First-principles data

Sc3MoN4 (space group P2/c)
functional: r²SCAN with the gap of HSE06, with independent particles
film's extinction coefficient k at 365 nm: 1.96
film's refractive index n at 365 nm: 2.24

Cu4 Hg1 Sn1 (space group F-43m)
functional: r²SCAN
shear modulus: 41 GPa
Young's modulus: 109 GPa

LaPd (space group Pm-3m), (221) surface
functional: r²SCAN
work function: 2.7 eV

perovskite KTaO3, temperature: 300
functional: r²SCAN
lattice thermal conductivity in its best direction at 300 K by the Boltzmann equation in r2SCAN: 9.43 W/(m K)
mean lattice thermal conductivity with one isotope of each element at 300 K by the Boltzmann equation in r2SCAN: 9.48 W/(m K)
share of the heat-carrying phonons' scattering that is by four-phonon collisions at 300 K by the Boltzmann equation in r2SCAN: 26.6 %
free path beyond which half of the heat is carried at 300 K by the Boltzmann equation in r2SCAN: 5.7 nm
lattice thermal conductivity along a at 300 K by the Boltzmann equation in r2SCAN: 9.43 W/(m K)
lattice thermal conductivity along b at 300 K by the Boltzmann equation in r2SCAN: 9.43 W/(m K)
measured: thermal conductivity 13.4 W/(m K) (300 K, 3-omega)

Ti10O13N3 (space group Cmcm)
functional: r²SCAN
bulk modulus: 196 GPa

B1 Bi1 F4 Hg1 Zn1 (space group C2)
functional: r²SCAN
volume: 22 Å³/atom

In3 S4 (space group Cmmm), start: r²SCAN
functional: G₀W₀@r²SCAN
lifetime of electrons at 2 eV by G0W0: 8.5 fs
inelastic mean free path of electrons at 2 eV by G0W0: 3.7 nm
lifetime of holes at 2 eV by G0W0: 21.1 fs
inelastic mean free path of holes at 2 eV by G0W0: 5.5 nm
inelastic mean free path of electrons at 5 eV by G0W0: 1.6 nm

Bi2 La2 O12 Ti3 (space group I4/mmm)
functional: HSE06, of the electrons alone, at long wavelengths
birefringence: 0.064
refractive index: 2.316

Mg3 Ni1 O4 (space group P4/mmm)
functional: r²SCAN+U
shear modulus: 128 GPa
Young's modulus: 308 GPa

zircon-type ScPO4
functional: DD-r²SCANH
excess of the least direct gap over the band gap by DD-r2SCANH: 0.32 eV

CsCN3 (space group P-1)
functional: HSEsol
magnetic moment: 0.0 μB/atom

Pd5 Sn1 Te2 (space group I4/mmm)
functional: r²SCAN+rVV10
density: 9.51 g/cm³
energy above competing phases: -1 meV/atom
cohesive energy: 4.29 eV/atom
states at Fermi level: 0.32 per eV per atom